DFT results

When NaB$_2$AsO$_6$ (I4$_1$/a) is calculated with r²SCAN, the ΔE$_f$ is -2.1 eV/atom. As measured, MnFe2O4 (spinel, Fd-3m) has an ordered moment of 4.6 μB (powder, for Mn, 4.2 K, mean over tetrahedral A site, about 81% Mn, rest Fe, neutron diffraction) and a saturation magnetisation of 0.48 T (293 K). When MnFe2O4 (P2/m) is calculated with r²SCAN+U, the largest atomic magnetic moment is 4.14 Bohr magnetons, the μ$_{0M}$ is 0.75 T and the energy of the lowest non-ferromagnetic order relative to the ferromagnetic state is -102 meV per magnetic atom. We ran r²SCAN on Tm4Y2S9 (P-1) and found that its average volume per atom is 25 A^3/atom. When Zr3Al2 (P42/mnm) is measured, the formation enthalpy is -245 kJ/mol, or -0.5079 eV/atom (tetragonal Al2Zr3 type (tP20), 298 K, solution calorimetry in liquid Al). When Zr$_3$Al$_2$ (P4$_2$/mnm) is calculated with r²SCAN, the ΔE$_f$ is -0.4 eV/atom. We ran r²SCAN on Zr$_2$FeNiSi$_2$ (P-62m) and found that its crystallographic density D$_x$ is 6.42 g/cc, its formation energy ΔE$_{cp}$ relative to the most competing phases is 67 meV per atom, its cohesion energy is 5.76 eV/atom and its D(E$_F$) is 0.42 per eV per atom. When Th2Ir2In (P4/mbm) is calculated with r²SCAN, the modulus of rigidity (G) is 42 GPa and the Young's modulus E is 113 GPa. We ran r²SCAN+rVV10 on BaB$_2$Se$_4$ (Cccm) and found that its average volume per atom is 24 A^3/atom. When Ir$_3$PdP (I4/mmm) is calculated with r²SCAN, the computed bandgap energy is 0.0 eV. When Ca2NiFeO6 (P21/c) is calculated with r²SCAN, the computed bandgap energy is 0.0 eV. When BaCoF4 (Cmc21) is measured, the density is 4.98 g/cm³ (single crystal). We ran r²SCAN on BaCoF$_4$ (Cmc2$_1$) and found that its crystallographic density D$_x$ is 5.14 g/cc, its formation energy ΔE$_{cp}$ relative to the most competing phases is 15 meV per atom and its cohesion energy is 4.93 eV/atom. We ran LAK on Sr$_2$CaP$_2$ (P-3m1) and found that its net spin moment is 0.0 μ_B/atom. When GeF$_3$ (Fm-3m) is calculated with HSE, the net spin moment is 0.0 μ_B/atom.